Formula  Space group  System  observed  Functional  Remark  Result
Mn$_{2}$Cr$_{3}$AlS$_{8}$  R$\bar{3}$m, rhombohedral  Al$_\text{Mn}^{0}$ defect, 28-atom cell  -  PBEsol  doubtful: the moment doesn't fit the electron count, so bands are partly filled on this k-mesh  cell spin magnetic moment 3.778 μB; maximum site-projected spin moment 3.850 μB
tetragonal zircon BiVO$_{4}$  I4$_{1}$/amd, tetragonal  (100) surface, 7.3 Å film  -  LDA  -  CBM depth below vacuum 4.63 eV
BaScSi  P4/nmm  (100) surface, 7.2 Å film  -  MGGAC  -  electronic density of states near the Fermi level (within about 0.2 eV) 1.052 states/eV per atom
RuPdGa$_{2}$  Fm$\bar{3}$m, cubic  -  -  BEEF-vdW  -  calculated electronic band gap 0.00 eV
TaVN  P3m1  neutral N vacancy, 27-atom cell  -  r2SCAN  -  electronic density of states near the Fermi level (within about 0.4 eV) 0.603 states/eV per atom
Pt$_{2}$Ag$_{5}$  -  (100) surface slab, about 9 Å thick ({310} on the underlying cubic axes)  -  r2SCAN  doubtful  electronic density of states near the Fermi level (within about 0.2 eV) 0.268 states/eV per atom
Sr$_{2}$Co$_{2}$O$_{5}$  Cm, monoclinic  Mn$_\text{Co}$ defect (site 1 of 2), 1 in 8  -  HSE06  -  electronic density of states near the Fermi level (within about 0.4 eV) 0.067 states/eV per atom; spin polarisation near the Fermi level 62.38 %; cell spin magnetic moment 18 μB; maximum site-projected spin moment 3.089 μB
In$_{3}$S$_{4}$  I4$_{1}$/amd, tetragonal  Na$_\text{In}$ defect (6-fold site), 1 in 12  -  N12  doubtful: it includes the strain energy of another functional's geometry  ΔE$_{sub}$ -2.17 eV
Ge3Si5C6  P1  N substituting for C (site 6 of 6), 1 in 12  -  r2SCAN  -  cell parameter a 3.166 Å; b lattice parameter 5.687 Å; c 10.08 Å; average distance from the dopant site to its 4 nearest neighbors 2.016 Å; ΔV/V (per-atom volumes) -0.028 %
cubic perovskite KTaO$_{3}$  -  Sr$_\text{K}$ defect, 7.14% Sr  undoped KTaO3 (Pm-3m): band gap = 3.6 eV (powder, diffuse reflectance absorption spectroscopy)  HSE06  -  calculated largest gap near E$_{F}$ 3.641 eV; calculated E$_{LUMO}$ − E$_{HOMO}$ 0.000 eV
BaScAgS$_{2}$Se  Cmcm, orthorhombic  Co$_\text{Ag}$ defect, 1 in 6  -  r2SCAN  -  cell spin magnetic moment 2 μB; maximum site-projected spin moment 1.863 μB
D022 NbPd3  I4/mmm  Al substituting for Nb, 1 in 9  -  HISS  -  electronic density of states near the Fermi level (within about 0.4 eV) 0.312 states/eV per atom
Ba2MgGa3Al4  P-4m2  neutral Al vacancy (site 3 of 3), 30-atom cell, from the pure elements  -  HSE06  doubtful: it includes the strain energy of another functional's geometry  E$_{f}$ 0.68 eV
LaNi$_{2}$GeN  C2/c, monoclinic  V$_\text{Ni}^{0}$ defect, 30-atom cell  -  GAM  -  electronic density of states near the Fermi level (within about 0.4 eV) 0.661 states/eV per atom
Fe$_{2}$Ir$_{9}$Ni  P4/mmm, tetragonal  Ni$_\text{Fe}^{0}$ defect, 48-atom cell, from the pure elements  -  r2SCAN  doubtful: the cells may be in different spin or electronic states, so their differences needn't come from the stated change  E$_{f}$ -4.69 eV
InGa$_{2}$BNP$_{3}$  P1, triclinic  -  -  PBEsol  -  directionally averaged hole effective mass (harmonic mean) 0.399 m_0; G$_{VRH}$ 60.73 GPa; E$_{VRH}$ 153.5 GPa; highest zone-center phonon frequency of the computed cell 825.8 cm^-1; mixing enthalpy with respect to Cm Ga$_{3}$BNP$_{3}$ and Cm In$_{3}$BNP$_{3}$ 32.58 meV atom⁻¹; ν$_{H}$ 0.264
NbVS$_{5}$  P2$_{1}$/m, monoclinic  2D slab, 1 layer  -  PBEsol+DMFT  -  largest long-lived d-shell local moment in the paramagnetic state 0.642 μB; max. instantaneous d moment 1.877 μB; quasiparticle mass enhancement 1/Z 1.647
Sc4InGaN2  P-6m2  (11-20) surface, 4.8 Å film  -  PBEsol  -  calculated electronic band gap 0.00 eV
Fe$_{3}$Co$_{3}$PdNi$_{9}$  Pm, monoclinic  Pt$_\text{Co}$ defect (next to 1 Co, 2 Fe, 7 Ni and 2 Pd), 1 in 6  -  PBEsol  -  electronic density of states near the Fermi level (within about 0.4 eV) 1.063 states/eV per atom; spin polarisation near the Fermi level -53.33 %; cell spin magnetic moment 36.76 μB; maximum site-projected spin moment 2.804 μB
Pd$_{12}$InSb$_{3}$  P4/mmm, tetragonal  In$_\text{Pd}^{0}$ defect (site 3 of 5), 32-atom cell  -  r2SCAN  -  average outward displacement of the defect's nearest neighbors 0.009 Å; maximum displacement of a host atom from its unrelaxed position 0.052 Å
Ga$_{2}$Te$_{3}$Se$_{2}$  C2/m, monoclinic  -  -  r2SCAN+D4  -  formation energy -0.35 eV/atom
M-YTaO4  C2/c  C substituting for O (3-fold site), 3.12% C  -  HSE06  -  cell parameter a 7.010 Å; b lattice parameter 10.98 Å; c 5.060 Å; mean distance between the dopant and the closest atom 2.091 Å; ΔV/V (per-atom volumes) 0.475 %
IrO2  P42/mnm  (101) surface, 7.7 Å film  -  PBEsol  -  surface energy per unit area 1.95 J/m2
Ti$_{8}$Ta$_{4}$Co$_{3}$Ni  I4/mmm, tetragonal  -  -  r2SCAN  -  volume per atom 15.3 Å3/atom